Formula & Space group & Case & Functional & Volume [A^3/atom] & expt. \\
\hline
orthorhombic Li-Ag-Bi compound Li2AgBi & Cmcm, orthorhombic & - & r2SCAN & 22 & Li2AgBi (F-43m): volume = 19.10 Å³/atom (diffraction) \\
orthorhombic ordered In0.5Ga0.5Te0.5Se0.5 & Ima2, orthorhombic & +1% uniaxial strain parallel to [100] & MACE-MPA-0 (machine-learned potential) & 30 & - \\
trigonal ordered Hf0.75Zr0.25SSe & P3m1, trigonal & (0001)-plane biaxial strain: +2.4% & PET-OMat-S+D3(BJ) (machine-learned potential) & 24 & - \\
orthorhombic Pd-Ni compound PdNi & Imma, orthorhombic & - & SevenNet-l3i5 (machine-learned potential) & 13 & - \\
orthorhombic sodium arsenide (NaAs) & P212121, orthorhombic & at p = 2 GPa & PBEsol & 22 & - \\
hcp zinc & - & - & PBE+D3(BJ) & 14 & volume = 15.21 Å³/atom (diffraction) \\
tetragonal Li2HgSiTe4 & I-42m, tetragonal & - & PBE+D3 & 30 & - \\
MgCd2Zn2S5 & R3m & at 6 GPa & PET-OMat-S (machine-learned potential) & 21 & - \\
Mg2Cd2Zn3O7 & R3m & - & BLYP+D3 & 14 & - \\
bcc Fe & Im-3m & +2.4% uniaxial strain along [001] & PBEsol & 11 & unstrained Fe (Im-3m): volume = 11.64 Å³/atom (10 K, diffraction) \\
trigonal In4N3Sb & P3m1, trigonal & - & optB88-vdW & 21 & - \\
In4NAs3 & R3m & - & GFN1-xTB (tight binding) & 25 & - \\